DFT results

## Ti₂NbVSi₈ (#25)
MACE-MPA-0 (machine-learned potential) results
bulk modulus: 138 GPa

## ScGaAlInO6 (R3)
MACE-MPA-0 (machine-learned potential) results
bulk modulus: 185 GPa

## antiperovskite Sr₃PbO (#221)
GGA-PBEsol results
bulk modulus: 47 GPa

## Pd
GGA-PBEsol results
bulk modulus: 207 GPa
measured: bulk modulus = 180.8 GPa (fcc)

## Ta4Nb2AsPC4 (Cm)
PET-OMAD-S (machine-learned potential) results
bulk modulus: 212 GPa

## zinc-blende GaAs (F-43m)
r²SCAN results
bulk modulus: 74 GPa
measured: bulk modulus = 74.8 GPa (zincblende)

## zinc-blende InP (F-43m)
PET-OMAD-S (machine-learned potential) results
bulk modulus: 63 GPa
measured: bulk modulus = 71.1 GPa

## Sr₂HfPbO₆ (#123)
MACE-MPA-0 (machine-learned potential) results
bulk modulus: 137 GPa

## Sr₂TeSe (#123)
GGA-PBE results
bulk modulus: 37 GPa

## beta-Al₂TiO₅ (#63)
SevenNet-0 (machine-learned potential) results
bulk modulus: 179 GPa

## Al₂AsP (#123)
GGA-PBE results
bulk modulus: 91 GPa

## Pt2InAs (Pmn21)
PET-OMAD-S (machine-learned potential) results
bulk modulus: 144 GPa

## Sn3PbSe2S2 (P4/mmm)
PET-OMat-S (machine-learned potential) results
bulk modulus: 48 GPa

## Cu₅Zn₂ (#12)
PET-OMat-S (machine-learned potential) results
bulk modulus: 124 GPa

## Li₉P₂N (#166)
GGA-PBEsol results
bulk modulus: 35 GPa

## Al₄AsP₂Sb (#38)
GGA-PBE results
bulk modulus: 68 GPa